PBE0 run on terbium oxysulfide (Tb2O2S) [I4/mmm, no. 139] finished: computed band gap = 3.99 eV
rev-vdW-DF2 run on carbon dioxide (CO2) [Cmce, no. 64] finished: volume = 14.2 Å³/atom; vs experiment: CO2 (Pa-3): volume = 14.82 Å³/atom (150 K, diffraction)
HSE06 run on TaTi5 [P-62m, no. 189], +1.2% strain applied along the [0001] axis finished: density of states within about 0.2 eV of the Fermi level = 0.979 states/eV per atom, energy relative to the unstrained cell = 1.742 meV/atom, uniaxial stress, positive in tension = 2.660 GPa
r²SCAN run on Au7Cu2In2 [Immm, no. 71], under biaxial strain of +3% in the (001) plane, other dimensions fixed finished: mean distance to the nearest neighbour = 2.795 Å, shortest distance from In to its first shell of neighbours = 2.857 Å, longest distance from In to its first shell of neighbours = 3.265 Å
PET-OMAD-S (machine-learned potential) run on ordered Mg0.25Zn0.75Pt [I4/mmm, no. 139], ε_biax = +1.2% in the (100) plane finished: volume = 14.4 Å³/atom
r2SCAN+rVV10 run on Cl4GeMn [C2/m, no. 12] finished: computed band gap = 3.12 eV
MACE-MPA-0 (machine-learned potential) run on Ta4WC4 [I4/m] finished: formation energy = -0.55 eV/atom
BEEF-vdW run on Au2S2SeSn [Cmc21, no. 36] (remark: doubtful: it relaxed to a cell whose proportions differ from the given one's by over 8%) finished: volume = 30.6 Å³/atom
HSE06 run on δ-molybdenum mononitride [P63mc, no. 186] finished: computed band gap = 0.00 eV; vs experiment: band gap = 0 eV (a metal, no gap)
PBEsol run on HfTi3Si2Ge2 [Pm] finished: volume = 15.7 Å³/atom
HISS+SOC run on Sc6PtSe2 [P-62m], on the lattice of Sc6PtTe2 finished: density of states within about 0.2 eV of the Fermi level = 0.717 states/eV per atom
vdW-DF-C09 run on InSnTi6 [Pmm2, no. 25] finished: density of states within about 0.2 eV of the Fermi level = 1.023 states/eV per atom
vdW-DF3-opt1 run on C13H6F4O4Te [P212121, no. 19] finished: computed smallest direct gap = 2.214 eV
r²SCAN run on CuIn3La3Pt2 [P-62m, no. 189], [0001], [1-100] shear strain component = +4.5% finished: mean distance to the nearest neighbour = 2.896 Å, shortest distance from In to its first shell of neighbours = 2.715 Å, longest distance from In to its first shell of neighbours = 3.560 Å
HSE06 run on LaNiO2 [R-3m], on the lattice of GdNiO2 finished: net magnetic moment = 0.25 μB/atom
PBEsol run on B2PAs [P3m1], -1.2% biaxial strain in the (0001) plane finished: lattice constant a = 3.233 Å, lattice constant c = 5.435 Å, density = 4.305 g/cm³, mean distance to the nearest neighbour = 1.976 Å, shortest distance from B to its first shell of neighbours = 1.960 Å, longest distance from B to its first shell of neighbours = 2.086 Å